| formula | space group | case | method | remark | result | measured |
|---|---|---|---|---|---|---|
| BaLa2ZnO5 | I4/mcm, #140 | Ga at the Zn position (GaZn), 1 in 4 | HSE06 | doubtful: the run may have ended in a false, metastable or unconverged electronic or spin state | calculated largest energy gap near the Fermi level 4.474 eV | BaLa2ZnO5 (I4/mcm): optical gap 4.7 eV (roughly, from a Tauc plot for an indirect gap, at an unstated temperature, by diffuse reflectance, on a powder) |
| Cd2HgTe3 | P3m1 | In substituting for Cd (site 4 of 4), 1 in 12 | HSE06 | - | calculated largest energy gap near the Fermi level 0.479 eV; calculated HOMO-LUMO gap 0.000 eV | - |
| CaWO4 | I41/a | Mn substituting for Ca, 25% Mn | PBEsol | - | calculated largest energy gap near the Fermi level 2.817 eV; calculated HOMO-LUMO gap 2.817 eV | - |
| Ba2InSbSe5 | P21, #4 | Al at the In position (AlIn), 25% Al | HSE06 | - | calculated largest energy gap near the Fermi level 1.433 eV; calculated HOMO-LUMO gap 1.433 eV | undoped Ba2InSbSe5 (orthorhombic): band gap 1.92 eV |
| InGaAl2N4 | Amm2 | neutral In vacancy, 32-atom cell | optB88-vdW | - | calculated largest energy gap near the Fermi level 0.840 eV; calculated HOMO-LUMO gap 0.287 eV | - |
| Y3ScO6 | R-3, #148 | Ag at the Y position (AgY), 1 in 12 | HSE06 | - | calculated largest energy gap near the Fermi level 3.451 eV; calculated HOMO-LUMO gap 2.137 eV | - |
| AlSiP | P3m1, #156 | In at the Al position (InAl) (next to 3 P and 1 Si), 1 in 18 | DD-r2SCANH | - | calculated largest energy gap near the Fermi level 1.823 eV; calculated HOMO-LUMO gap 1.823 eV | - |
| BeAcGeH | P3m1, #156 | - | HSE06 | - | calculated largest energy gap near the Fermi level 0.999 eV; calculated HOMO-LUMO gap 0.999 eV | - |
| CaSnO3 | R-3, #148 | Mo at the Sn position (MoSn), 1 in 6 | vdW-DF-C09 | - | calculated largest energy gap near the Fermi level 2.209 eV; calculated HOMO-LUMO gap 0.000 eV | undoped CaSnO3 (R-3): band gap 4.4 eV (powder, optical absorption) |
| AgC4NH3I | P-1 | neutral C vacancy (site 4 of 4), 60-atom cell | r2SCANh | - | calculated largest energy gap near the Fermi level 1.909 eV; calculated HOMO-LUMO gap 1.909 eV | undoped AgC4NH3I (P-1): optical gap 2.92 eV (powder, diffuse reflectance) |
| CdInSbTe | R3m | - | HISS+SOC | - | calculated largest energy gap near the Fermi level 0.837 eV; calculated HOMO-LUMO gap 0.837 eV | - |
| FeF3 | I41/amd, #141 | Ru at the Fe position (RuFe), 1 in 8 | r2SCAN | - | calculated largest energy gap near the Fermi level 0.841 eV; calculated HOMO-LUMO gap 0.203 eV | - |
| delafossite ScCuO2 | R-3m | Au substituting for Cu, 6.25% Au | PBEsol | - | calculated largest energy gap near the Fermi level 2.124 eV; calculated HOMO-LUMO gap 2.124 eV | undoped ScCuO2 (3-layer polytype, R-3m): optical gap 3.88 eV (powder, UV-vis absorption spectra) |
| Mg2CdTe3 | Cc, #9 | - | RS-DDH | - | calculated largest energy gap near the Fermi level 2.914 eV; calculated HOMO-LUMO gap 2.914 eV | - |
| Zr3Pt4Sb4 | I-42m, #121 | neutral vacancy on the Sb sublattice (VSb) (8-fold site), 33-atom cell | HSE06 | doubtful: the moment doesn't fit the electron count, so bands are partly filled on this k-mesh | calculated largest energy gap near the Fermi level 0.355 eV; calculated HOMO-LUMO gap 0.000 eV; M_tot per cell 0.501 μ_B; largest local spin magnetic moment μ_spin 0.053 μ_B | - |
| LiCa3SbO6 | R-3c, #167 | Ge at the Sb position (GeSb), 1 in 4 | HSE06 | - | calculated largest energy gap near the Fermi level 4.667 eV; calculated HOMO-LUMO gap 0.727 eV; M_tot per cell 1 μ_B; largest local spin magnetic moment μ_spin 0.158 μ_B | - |
| Cu2HgSnSSe3 | Cm, #8 | - | revPBE0+SOC | - | calculated largest energy gap near the Fermi level 1.103 eV; calculated HOMO-LUMO gap 1.103 eV | - |
| ordered Ga0.625Al0.375P | Cm, #8 | Ge at the P position (GeP) (site 4 of 8), 1 in 16 | HSE06 | doubtful | calculated largest energy gap near the Fermi level 1.448 eV; M_tot per cell 0.000 μ_B; largest local spin magnetic moment μ_spin 0.000 μ_B | - |
| CsK2CoO2 | I4/mmm, #139 | Ba at the Cs position (BaCs), 1 in 5 | HSE06 | doubtful: the moment doesn't fit the electron count, so bands are partly filled on this k-mesh | calculated largest energy gap near the Fermi level 2.299 eV; calculated HOMO-LUMO gap 0.000 eV; M_tot per cell 9.752 μ_B; largest local spin magnetic moment μ_spin 1.949 μ_B | - |
| MgH4O2Br2 | C2/m, #12 | neutral O interstitial (O_i), 27-atom cell | DSH | - | calculated largest energy gap near the Fermi level 7.000 eV; calculated HOMO-LUMO gap 7.000 eV | - |
| TlAu3O6 | C2/m | Pb substituting for Au (site 2 of 2), 1 in 9 | RS-DDH | - | calculated largest energy gap near the Fermi level 0.930 eV; calculated HOMO-LUMO gap 0.930 eV; M_tot per cell 1 μ_B; largest local spin magnetic moment μ_spin 0.210 μ_B | - |
| SrAlNbO5 | C2/c, #15 | Ti at the Nb position (TiNb), 1 in 4 | HSE06 | - | calculated largest energy gap near the Fermi level 3.811 eV; calculated HOMO-LUMO gap 0.398 eV; M_tot per cell 1 μ_B; largest local spin magnetic moment μ_spin 0.216 μ_B | - |
| LaNiO6At | P312, #149 | neutral interstitial F atom (F_i), 27-atom cell | HSE06 | doubtful | calculated largest energy gap near the Fermi level 1.086 eV | - |
| wolframite InNbO4 | - | - | B3LYP | - | calculated largest energy gap near the Fermi level 5.114 eV; calculated HOMO-LUMO gap 5.114 eV | - |